| crystal | space group | case | functional | remark | result | observed |
|---|---|---|---|---|---|---|
| AlBNAs | P-6m2 | - | MACE-MPA-0+D3(BJ) (machine-learned potential) | doubtful: it relaxed to a cell whose proportions differ from the given one's by over 8%; without LO-TO splitting | maximum zone-center phonon frequency (no LO-TO splitting) 680 1/cm | - |
| ordered Mg0.25Zn0.75O | P3m1 | +1.2% (11-20) biaxial strain | PBE0@PBE | - | computed VBM–CBM gap 3.66 eV | Mg0.25Zn0.75O (alloy, P63mc): band gap 3.83 eV (film, optical absorption) |
| NbV3C3Si | Immm | - | PET-OMAD-S (machine-learned potential) | - | B0 230 GPa | - |
| NiNaO2 | P21/c | - | PBEsol | doubtful | average DOS within approximately ±0.2 eV of the Fermi level 0.233 states/eV per atom; spin polarization P close to the Fermi level 96.45 % | - |
| Na6PBi | P-6m2 | +2.25% (0001) biaxial strain | WC | without LO-TO splitting | maximum zone-center phonon frequency (no LO-TO splitting) 215 1/cm | - |
| TiSnPb2O6 | Pmm2 | - | MACE-MPA-0 (machine-learned potential) | - | frequency of the lowest Γ-point optical mode (negative values denote imaginary frequencies) -41.03 1/cm | - |
| ZrRu2CaO6 | R32 | at 5 GPa | LDA | - | net magnetic moment μ 0.00 μB per atom | - |
| Ru3TiO8 | C2/m | uniaxial strain ε = -3% along [001] | LDA | - | average DOS within approximately ±0.4 eV of the Fermi level 0.689 states/eV per atom; total energy per atom referenced to zero strain 2.599 meV atom⁻¹; uniaxial tensile stress (negative in compression) -2.551 GPa | - |
| In3NTe3 | P-62m | - | r2SCAN | - | average DOS within approximately ±0.2 eV of the Fermi level 0.450 states/eV per atom | - |
| MnFeCo3Ni3 | P-4m2 | +2% biaxial strain in the (001) plane | PBE | - | net magnetic moment μ 1.51 μB per atom | - |
| L10 IrMn | P4/mmm | -1.2% biaxial strain in the (110) plane | PBE | - | computed VBM–CBM gap 0.00 eV | - |
| TiPbSr2O6 | P4/mmm | - | PBEsol | - | electron band mass 0.22 m_e | - |
| Ta2GeTe | Imm2 | - | PBEsol | - | average DOS within approximately ±0.2 eV of the Fermi level 0.248 states/eV per atom; mean Fermi velocity ⟨vF⟩ 3.779 10⁵ m/s | - |
| TiSiC2 | R3m | - | PBE | without LO-TO splitting | maximum zone-center phonon frequency (no LO-TO splitting) 741 1/cm | - |
| dhcp La | - | initial space group P63/mmc | PET-OMAD-S (machine-learned potential) | doubtful: it relaxed to a cell whose proportions differ from the given one's by over 8% | ΔE vs. BCC -49.94 meV atom⁻¹ | - |
| AsRuO3 | R3m | - | PET-MAD-S 1.6 (machine-learned potential) | - | volume 13.4 Å³ per atom | - |